{"compound": "OsSn intermetallic", "space_group": "P2_13", "method": "DFT-PBEsol", "remark": "doubtful: the gap is so narrow that the bands may be crossed or inverted", "computed energy gap [eV]": 0.1}
{"compound": "Ba3ZrSn2O9 (barium zirconium tin oxide)", "space_group": "P-3m1", "method": "hybrid DFT (HSE06)", "computed energy gap [eV]": 4.5}
{"compound": "TiCo3Zn2 intermetallic", "space_group": "P4/mmm", "method": "hybrid DFT (HSE06)", "computed energy gap [eV]": 0.0}
{"compound": "CsSnH (cesium tin hydride)", "space_group": "Ama2", "system": "+2.25% shear strain between [010] and [100]", "method": "hybrid DFT (HSE06)", "computed energy gap [eV]": 1.1}
{"compound": "MgZrTeO6", "space_group": "P312", "system": "+1% biaxial strain in the (11-20) plane", "method": "TM", "computed energy gap [eV]": 2.4}
{"compound": "MgTa2O6", "space_group": "C2/m", "method": "hybrid DFT (HSE06)", "computed energy gap [eV]": 6.1, "experimental value": "MgTa2O6 (P42/mnm): optical gap 4.28 eV (at an unstated temperature, from the absorption edge in transmission, on a single crystal)"}
{"compound": "ZnGa2SiN4", "space_group": "I-42m", "system": "on the lattice of ZnGa2GeN4", "method": "TPSS", "computed energy gap [eV]": 2.2}
{"compound": "KCuCl2", "space_group": "I-42d", "system": "-1.5% biaxial strain in the (001) plane", "method": "hybrid DFT (HSE06)", "computed energy gap [eV]": 3.1}
{"compound": "CoAs2", "space_group": "P21/c", "system": "+1% uniaxial strain along [010], other dimensions held", "method": "hybrid DFT (HSE06)", "computed energy gap [eV]": 0.3, "experimental value": "unstrained CoAs2 (P21/c): band gap 0.35 eV (thermal gap, approximate)"}
{"compound": "ScIr2Ga", "space_group": "Fm-3m", "system": "+2% biaxial strain in the (110) plane, other dimensions held", "method": "WC", "computed energy gap [eV]": 0.0}
{"compound": "Mg6SSe2Te3", "space_group": "Pm", "method": "r2SCAN+D4", "computed energy gap [eV]": 2.5}
{"compound": "GaAl2Sb3", "space_group": "I-4m2", "method": "evGW@r2SCAN", "remark": "doubtful: the pseudopotential, basis or grid may have caused an error", "computed energy gap [eV]": 1.5}
{"compound": "MgZn2S2Te", "space_group": "Imm2", "system": "-2.4% uniaxial strain along [100]", "method": "DFT-PBEsol", "computed energy gap [eV]": 0.8}
{"compound": "Ti6PtSn2 intermetallic", "space_group": "P-62m", "method": "hybrid DFT (HSE06)", "computed energy gap [eV]": 0.0}
{"compound": "PtAu2 intermetallic", "space_group": "I4/mmm", "method": "HSE12+SOC", "computed energy gap [eV]": 0.0}
{"compound": "CuNiSb (copper nickel antimonide)", "space_group": "F-43m", "method": "hybrid DFT (HSE06)", "computed energy gap [eV]": 0.0}
{"compound": "ZnCd5Se6 (zinc cadmium selenide)", "space_group": "C2", "method": "optPBE-vdW", "computed energy gap [eV]": 0.0}
{"compound": "Cu2Sc2STe3", "space_group": "C2", "system": "+0.5% biaxial strain in the (100) plane", "method": "hybrid DFT (HSE06)", "computed energy gap [eV]": 0.5}
{"compound": "In2AlGaSe4 (indium aluminum gallium selenide)", "space_group": "C2", "system": "on the lattice of In2AlGaS4", "method": "hybrid DFT (HSE06)", "computed energy gap [eV]": 0.0}
{"compound": "AlBN2", "space_group": "Cm", "system": "+1.5% biaxial strain in the (001) plane, other dimensions held", "method": "DSH", "computed energy gap [eV]": 4.9}
{"compound": "NbPt intermetallic", "space_group": "Pmma", "method": "PBEsol+SOC", "computed energy gap [eV]": 0.0, "experimental value": "NbPt (phase not stated): band gap 0 eV (a metal, no gap)"}
{"compound": "Ti4PtLi intermetallic", "space_group": "P4/mmm", "system": "-2.4% biaxial strain in the (110) plane, other dimensions held", "method": "DFT (r2SCAN)", "computed energy gap [eV]": 0.0}
{"compound": "FrOsF6 (francium osmium fluoride)", "space_group": "R-3m", "method": "hybrid DFT (HSE06)", "computed energy gap [eV]": 3.7}
{"compound": "ZrTiZnN (zirconium titanium zinc nitride)", "space_group": "P2/m", "method": "DFT (LDA)", "computed energy gap [eV]": 0.0}